Simulation summary

## Y2H2FBr3 [P3m1]
HSE06+D3 results
theoretical minimum direct band gap: 4.830 eV

## zinc selenate [I41/a], fixed ZnMoO4 cell
PBE0 results
theoretical minimum direct band gap: 4.223 eV

## 36H-SiC [P3m1], +4.5% uniaxial strain along [0001]
LDA results
theoretical minimum direct band gap: 2.859 eV
experimental value: unstrained SiC (cubic, F-43m): smallest direct gap 6.0 eV (300 K)

## Sn2H2Cl4 [P21/c], P = 0.5 GPa
HSE06 results
theoretical minimum direct band gap: 4.340 eV
harmonic average of the effective mass of holes over crystal directions: 1.660 m₀

## NaPb4Ta3O12 [Im-3m]
MN12-SX results
theoretical minimum direct band gap: 3.628 eV

## Sb4Ta2O11 [P-1], (001) in-plane biaxial strain of +1.5%
HSE06 results
theoretical minimum direct band gap: 3.825 eV

## C6H4BrNO [P21], P = 8 GPa
r²SCAN+D4 results
theoretical minimum direct band gap: 0.908 eV

## Bi2CF2 [P-3m1]
PBEsol+SOC results
remark: doubtful: the gap is so narrow that the bands may be crossed or inverted
theoretical minimum direct band gap: 0.222 eV

## Rb2Pb3Te5 [C2/m], fixed Rb2Ge3Te5 cell
r2SCAN results
theoretical minimum direct band gap: 0.251 eV

## PSnF7 [P-1]
r²SCAN+rVV10 results
theoretical minimum direct band gap: 5.485 eV

## AgSbS2 [Pnma]
PBEsol+D3 results
theoretical minimum direct band gap: 1.205 eV
experimental value: AgSbS2 (miargyrite, monoclinic, Cc): band gap 1.72 eV (powder, diffuse reflectance spectroscopy)

## KMg4PAs2 [P4/mmm]
QSGW results
theoretical minimum direct band gap: 2.300 eV